Computed values

formula	symmetry	functional	remark	result	lab value
EuMg2Sb2	P-3m1	r2SCAN+D3	-	volume 28.9 Å^3/atom	volume 29.49 Å³/atom (diffraction)
UAs2	P4/nmm	DFT-PBEsol	-	volume 20.2 Å^3/atom	volume 21.15 Å³/atom (diffraction)
Pb4V2O4(Se2O5)(SeO3)4	Fdd2	revPBE	it relaxed far from the starting structure	enthalpy of formation -1.15 eV atom⁻¹	-
rock-salt SnTe	-	hybrid DFT (HSE06)	of the electrons alone, at long wavelengths	index of refraction 6.62; optical birefringence 0.000	refractive index 6.5 (rock salt, 300 K)